Rb2TeO3 (C2/m): theory against experiment

### Volume
| source | value | notes |
|---|---|---|
| HSE06 | 24.11 Å³/atom | calculated |
| PBEsol | 23.11 Å³/atom | calculated |
| PBE0 | 24.04 Å³/atom | calculated |
| r2SCAN | 23.41 Å³/atom | calculated |
| r2SCAN+rVV10 | 22.65 Å³/atom | calculated |
| PET-OMAD-S (machine-learned potential) | 23.39 Å³/atom | calculated |
| SevenNet-l3i5 (machine-learned potential) | 24.85 Å³/atom | calculated |
| PBE | 25.56 Å³/atom | calculated |
| expt. | 22.73 Å³/atom | diffraction |